First-principles data

crystal  symmetry  system  theory  volume [Å³ per atom]  lab value
CO2  Pbcn  at 1.5 GPa  r2SCAN+D3(BJ)  12.5  CO2 (Pa-3) at ambient pressure: volume 14.82 Å³/atom (150 K, diffraction)
Al₂InGa₅As₇Sb  Pm  uniaxial [001] strain of +1%  DFT (r2SCAN)  24.4  -